First-principles data

[r2SCAN+rVV10] half-Heusler NiMnSb: average DOS within approximately ±0.2 eV of the Fermi level = 0.293 states/eV per atom, Fermi velocity averaged over the Fermi surface = 7.618 10⁵ m/s, degree of spin polarisation around E_F = 54.63 %, largest single-site spin moment (m_max) = 3.957 Bohr magnetons [experiment: ordered moment 3.79 μB (for Mn, at 15 K, by polarised neutron scattering)]
[DFT-PBE] Au3In2Bi (space group C2/m, monoclinic): ⟨d_NN⟩ (Bi site, 8-fold coordination) = 3.034 Å
[DFT-PBEsol] cubic boron nitride: ΔE relative to the WZ phase = -17.02 meV/atom
[HSE06@PBE] InGa4AlAs6 (space group Cm): calculated minimum direct band gap = 1.149 eV
[HSEsol] SbVC2, two-dimensional crystal (remark: doubtful): E_vac − E_VBM = 6.36 eV
[DFT-r2SCAN] sulvanite-type Cu3TaS4 (space group P-43m): volume per atom = 20.7 Å^3/atom
[DFT-PBE] Na2MnZnAs2 (space group P-4m2, tetragonal), keeping the Na2MnZnSb2 lattice: average nearest-neighbor distance = 2.872 Å, ⟨d_NN⟩ (As site, 4-fold coordination) = 2.657 Å
[DFT-PBEsol] MnFePd3Ni3 (space group Amm2): magnetic moment per atom = 1.19 Bohr magnetons per atom
[DFT-PBE] ordered AlP0.5As0.5 (space group Pm, monoclinic), +1.6% axial strain along [010] at fixed cross-section: average nearest-neighbor distance = 2.422 Å, minimum first-shell coordination distance d_min of As = 2.453 Å, largest As–ligand distance in the first coordination shell = 2.487 Å
[MACE-MPA-0 (machine-learned potential)] awaruite (Ni3Fe), +1% uniaxial strain parallel to [001]: energy difference ΔE with respect to the unstrained lattice = 0.664 meV/atom, tension-positive uniaxial stress = 1.907 GPa
[PBE0@PBE] HCdOCl (space group P63mc), -1.2% uniaxial strain along [11-20]: calculated band gap E_g = 4.59 eV
[HSE06@PBE] CdZnGa4O8 (space group C2/m), +1% biaxial strain in the (001) plane, other dimensions held: calculated minimum direct band gap = 2.219 eV
[DFT-r2SCAN] YTlO3 (space group R32, rhombohedral), keeping the YInO3 lattice: calculated band gap E_g = 1.71 eV
[DFT-PBE] Zn2Ta2O7 (space group C2/m, monoclinic): volume per atom = 14.0 Å^3/atom
[PBE+D3(BJ)] NiRhCl6 (space group C2, monoclinic): calculated band gap E_g = 0.00 eV
[PET-OMat-S (machine-learned potential)] FeCoPdCu (space group Pmmm), +1.5% biaxial strain in the (001) plane: energy difference ΔE with respect to the unstrained lattice = 4.244 meV/atom, mean in-plane stress σ_∥ (positive = tensile) = 3.528 GPa